Simulation summary

With HSE06, we obtain for VCa₅N₅ (Pbcm, no. 57) a calculated Eg^dir of 2.83 eV. With r²SCAN+U, we obtain for γ-trititanium pentaoxide (C2/c, no. 15) a calculated Eg^dir of 0.10 eV. As measured, Ti3O5 (C2/m) has a band gap of 0.3 eV (single crystal, 295 K, onset of optical conductivity from polarized reflectivity). With HSE06, we obtain for PbRbAsO₄ (P2₁/m, no. 11) a calculated Eg^dir of 4.37 eV. With HSE06, we obtain for NaInTe2 (Ibam) a calculated Eg^dir of 1.72 eV and a density ρ of 5.08 g/cm^3. With HSE06, we obtain for pyrochlore neodymium tin oxide (remark: 4f levels left out) a calculated Eg^dir of 4.45 eV. In the lab, Nd2Sn2O7 (Fd-3m) shows a band gap of 3.5 eV (pyrochlore). With HSE06, we obtain for Zn3Al2SeS5 (R3) a calculated Eg^dir of 3.42 eV, a calculated electronic band gap Eg with SOC included of 3.34 eV, a density ρ of 3.42 g/cm^3 and an E_compound − E_competing phases of 34 meV atom⁻¹. Calculations on BiNa₃O₄ (P2/c, no. 13) with HSE06 yield a calculated Eg^dir of 2.73 eV. Experiment gives it a band gap of 2.61 eV (monoclinic, powder). Calculations on wolframite-type scandium orthotantalate with r²SCANh yield a calculated Eg^dir of 5.59 eV, a calculated electronic band gap Eg with SOC included of 5.58 eV, a density ρ of 6.93 g/cm^3 and an E_compound − E_competing phases of -76 meV atom⁻¹. Calculations on Ag2InBS4 (I-4) with HSE06 yield a calculated Eg^dir of 2.39 eV. With HSE06, we obtain for calcium samarium oxyborate (Ca₄SmO(BO₃)₃) (Cm, no. 8) (remark: 4f levels left out) a calculated Eg^dir of 6.16 eV. Calculations on LaOS (Cmce) with HSE06 yield a calculated Eg^dir of 3.08 eV and a calculated electronic band gap Eg with SOC included of 2.50 eV. Experiment gives it a band gap of 2.56 eV (powder, diffuse reflectance). Calculations on LaGaTeO6 (P312) with HSE06 yield a calculated Eg^dir of 5.29 eV. Calculations on CaLaMgSbO6 (Pc) with r²SCANh yield a calculated Eg^dir of 5.83 eV and a density ρ of 5.72 g/cm^3. With HSE06, we obtain for Ho2O2(SO4) (C2/c) (remark: 4f levels left out) a calculated Eg^dir of 7.24 eV. Calculations on VMg₆O₈ (I4/mmm, no. 139) with r²SCAN+U yield a calculated Eg^dir of 1.27 eV. Calculations on beta-magnesium pyrovanadate with HSE06 yield a calculated Eg^dir of 4.34 eV.